First-principles data

When LiCrO2 (R-3m) is measured, the bulk modulus is 161 GPa. According to GGA-PBE, layered LiCrO2 (#166) has a compression modulus of 124 GPa.

Measurements on VMoO5 (P4/n) find a volume of 13.30 Å³/atom (diffraction). According to r²SCAN+rVV10, vanadium molybdenum oxide (VMoO5) (#85) has a volume per atom of 13 Å³ per atom.

According to r2SCAN meta-GGA, tetragonal zircon BiVO4 (I41/amd) (element: Li) has an average binding energy of interstitial Li of 1.49 eV/atom, an average Li intercalation voltage of 1.49 V, a volume expansion upon Li insertion of 6.1 %, a lithium atoms accommodated per host formula unit of 1 and an energy above competing phases after full Li insertion of 156 meV atom⁻¹.

At the GGA-PBE level, AgRuF8 (Fd-3m) shows a volume per atom of 14 Å³ per atom.